Computed values

Formula & Space group & Case & Functional & Result & observed \\
\hline
LaSnAlTiO6 & F-43m & -3.6% uniaxial strain along [001] & DFT (PBEsol) & mass density 6.373 g/cm3; average nearest-neighbor distance ⟨dNN⟩ 2.039 angstrom; minimum first-shell coordination distance d_min of Sn 2.683 angstrom; longest Sn bond length in the first coordination shell 2.746 angstrom; avg. transverse strain εT 1.141 % & - \\
Mg4NAsCl2 & I-4m2 & - & DFT (PBEsol) & mass density 3.033 g/cm3; average nearest-neighbor distance ⟨dNN⟩ 2.354 angstrom; cell length a 4.969 angstrom; lattice parameter c 11.40 angstrom; mean As-site bond distance (CN = 6) 2.615 angstrom & - \\
Ir2CoPdSi8 & R-3m & - & DFT (PBE) & mass density 7.111 g/cm3; average nearest-neighbor distance ⟨dNN⟩ 2.399 angstrom; cell length a 3.977 angstrom; lattice parameter c 39.61 angstrom; mean Ir-site bond distance (CN = 8) 2.467 angstrom & - \\
ScB7N8 & Amm2 & - & rev-vdW-DF2 & mass density 2.517 g/cm3; average nearest-neighbor distance ⟨dNN⟩ 1.482 angstrom; cell length a 2.577 angstrom; unit-cell parameter b 12.71 angstrom; lattice parameter c 9.379 angstrom; mean Sc-site bond distance (CN = 3) 1.874 angstrom & - \\
InAlAs2 & Amm2 & - & DFT (PBEsol) & mass density 5.914 g/cm3; average nearest-neighbor distance ⟨dNN⟩ 2.720 angstrom; cell length a 5.439 angstrom; unit-cell parameter b 5.487 angstrom; lattice parameter c 5.487 angstrom; average first-shell bond length around the As site 2.901 angstrom & - \\
PbHfO3 & R3m & - & DFT (PBE) & mass density 9.861 g/cm3; average nearest-neighbor distance ⟨dNN⟩ 2.128 angstrom; cell length a 5.879 angstrom; lattice parameter c 7.319 angstrom; mean Hf-site bond distance (CN = 3) 2.039 angstrom & - \\
Sr2SnZrO6 & I4/m & - & DFT (PBEsol) & mass density 5.914 g/cm3; average nearest-neighbor distance ⟨dNN⟩ 2.169 angstrom; cell length a 5.720 angstrom; lattice parameter c 8.258 angstrom; mean Sn-site bond distance (CN = 6) 2.061 angstrom & - \\
Mg3S2Te & P3m1 & - & DFT (PBE) & mass density 2.762 g/cm3; average nearest-neighbor distance ⟨dNN⟩ 2.518 angstrom; cell length a 4.205 angstrom; lattice parameter c 10.39 angstrom; mean Mg-site bond distance (CN = 4) 2.589 angstrom & - \\
KH & Fm-3m & - & DFT (PBE) & mass density 1.442 g/cm3; average nearest-neighbor distance ⟨dNN⟩ 2.847 angstrom; cell length a 5.695 angstrom; mean K-site bond distance (CN = 6) 2.847 angstrom & density = 1470 kg/m³, or 1.47 g/cm³ (298 K), a = 5.704 Å (NaCl type) \\
PdSe & P42/mmc & - & r2SCAN meta-GGA & mass density 7.037 g/cm3; average nearest-neighbor distance ⟨dNN⟩ 2.450 angstrom; cell length a 3.674 angstrom; lattice parameter c 6.482 angstrom; mean Pd-site bond distance (CN = 4) 2.450 angstrom & PdSe (P42/m): density = 7.8 g/cm³ \\
InGaS2 & P-3m1 & - & PBE+D3(BJ) & mass density 4.333 g/cm3; average nearest-neighbor distance ⟨dNN⟩ 2.442 angstrom; cell length a 3.723 angstrom; lattice parameter c 15.88 angstrom; mean S-site bond distance (CN = 3) 2.442 angstrom & - \\
rock-salt CdS & - & - & DFT (PBEsol) & mass density 6.076 g/cm3; average nearest-neighbor distance ⟨dNN⟩ 2.703 angstrom; cell length a 5.405 angstrom; mean S-site bond distance (CN = 6) 2.703 angstrom & a = 5.464 Å (powder); CdS (greenockite, P63mc): density = 4.8 g/cm³ (specific gravity of mineral) \\
ordered CoGe0.5Si0.5 & P21 & - & DFT (PBE) & mass density 7.787 g/cm3; average nearest-neighbor distance ⟨dNN⟩ 2.339 angstrom; cell length a 4.528 angstrom; unit-cell parameter b 4.530 angstrom; lattice parameter c 4.544 angstrom; lattice angle β of the conventional cell 90.63 degrees & - \\
PtCu3 & R-3m & - & DFT (PBEsol) & mass density 12.77 g/cm3; average nearest-neighbor distance ⟨dNN⟩ 2.536 angstrom; cell length a 2.637 angstrom; mean Pt-site bond distance (CN = 12) 2.648 angstrom & - \\
cubic SrF2 & Fm-3m & +2% biaxial strain in the (110) plane & DFT (PBEsol) & mass density 4.252 g/cm3; average nearest-neighbor distance ⟨dNN⟩ 2.497 angstrom; minimum first-shell coordination distance d_min of F 2.497 angstrom; longest F bond length in the first coordination shell 2.537 angstrom; strain perpendicular to the (110) plane -1.675 % & unstrained SrF2 (Fm-3m): density = 4.24 g/cm³ (theoretical full density) \\
CaBGeC & P4/nmm & - & DFT (PBEsol) & mass density 3.795 g/cm3; average nearest-neighbor distance ⟨dNN⟩ 1.942 angstrom; cell length a 3.748 angstrom; lattice parameter c 8.441 angstrom; average first-shell bond length around the C site 1.434 angstrom & - \\
Heusler TiFe2Sn & Fm-3m & -0.5% biaxial strain in the (001) plane & DFT (PBEsol) & mass density 8.793 g/cm3; average nearest-neighbor distance ⟨dNN⟩ 2.575 angstrom; minimum first-shell coordination distance d_min of Sn 2.575 angstrom; longest Sn bond length in the first coordination shell 2.575 angstrom; strain perpendicular to the (001) plane 0.366 % & - \\
ScSb3Te6 & R3m & - & PBE+D3(BJ) & mass density 6.344 g/cm3; average nearest-neighbor distance ⟨dNN⟩ 2.974 angstrom; cell length a 4.215 angstrom; lattice parameter c 60.00 angstrom; mean Sc-site bond distance (CN = 6) 2.939 angstrom & - \\
Sc2FeBiO6 & R3 & - & DFT (PBE) & mass density 5.946 g/cm3; average nearest-neighbor distance ⟨dNN⟩ 2.074 angstrom; cell length a 5.472 angstrom; lattice parameter c 14.56 angstrom; mean Fe-site bond distance (CN = 6) 2.097 angstrom & - \\
La2ZnO4 & Cmce & - & DFT (PBE) & mass density 6.694 g/cm3; average nearest-neighbor distance ⟨dNN⟩ 2.181 angstrom; cell length a 5.563 angstrom; unit-cell parameter b 12.58 angstrom; lattice parameter c 5.773 angstrom; mean Zn-site bond distance (CN = 4) 2.021 angstrom & - \\
Al2SbAs & P3m1 & - & DFT (PBE) & mass density 3.893 g/cm3; average nearest-neighbor distance ⟨dNN⟩ 2.544 angstrom; cell length a 4.215 angstrom; lattice parameter c 6.948 angstrom; mean Al-site bond distance (CN = 4) 2.591 angstrom & - \\
AlN & Fm-3m & - & DFT (PBE) & mass density 4.046 g/cm3; average nearest-neighbor distance ⟨dNN⟩ 2.034 angstrom; cell length a 4.067 angstrom; mean Al-site bond distance (CN = 6) 2.034 angstrom & a = 4.045 Å (rock-salt (B1), X-ray powder diffraction); AlN (hexagonal, P63mc): density = 3.25 g/cm³ (293 K) \\
Nb2Mo2Se7Te & P3m1 & - & PBE+D3(BJ) & mass density 6.983 g/cm3; average nearest-neighbor distance ⟨dNN⟩ 2.577 angstrom; cell length a 3.378 angstrom; lattice parameter c 25.47 angstrom; mean Nb-site bond distance (CN = 6) 2.585 angstrom & - \\
YScIn2N4 & P4/mmm & - & DFT (PBEsol) & mass density 6.822 g/cm3; average nearest-neighbor distance ⟨dNN⟩ 2.278 angstrom; cell length a 3.307 angstrom; lattice parameter c 9.335 angstrom; mean In-site bond distance (CN = 6) 2.337 angstrom & - \\